formula & symmetry & experiment & method & mean atomic volume [Å³ per atom] \\
\hline
Sc4P3S & Cmmm & - & DFT-PBEsol & 17.8 \\
monoclinic CsTlO$_{2}$ & C2/m, monoclinic & - & rMS-RPBEl & 19.2 \\
monoclinic ordered InSe$_{0.5}$S$_{0.5}$ & P2/m, monoclinic & - & PET-OMAD-S (machine-learned potential) & 24.3 \\
rhombohedral LaY$_{4}$ & R$\bar{3}$m, rhombohedral & - & MACE-MPA-0 (machine-learned potential) & 33.4 \\
hexagonal CsCoF$_{3}$ & P6$_{3}$/mmc, hexagonal & CsCoF3 (R-3m): volume 16.69 Å³/atom (diffraction) & DFT-HSE06 & 18.8 \\
ZrFe2Zn20 & Fd-3m & - & SevenNet-0 (machine-learned potential) & 14.7 \\
hexagonal TiIr$_{3}$ & P6$_{3}$/mmc, hexagonal & TiIr3 (Pm-3m): volume 14.36 Å³/atom (diffraction) & PET-MAD-S 1.6 (machine-learned potential) & 14.3 \\
Ti6InSb2 & P-62m & - & DFT-PBEsol & 18.4 \\
monoclinic V$_{2}$Pd$_{5}$ & C2/c, monoclinic & - & MEAM (force field) & 14.5 \\
tetragonal Ta$_{2}$IrRu$_{5}$Si$_{4}$ & I4/mmm, tetragonal & - & rev-vdW-DF2 & 13.7 \\
tetragonal Sr$_{2}$Zr$_{2}$Sb$_{2}$OF$_{2}$ & I4/mmm, tetragonal & - & DFT-r2SCAN & 21.5 \\
tetragonal MnFeHfSi$_{2}$ & I$\bar{4}$m2, tetragonal & - & DFT-PBEsol & 13.6 \\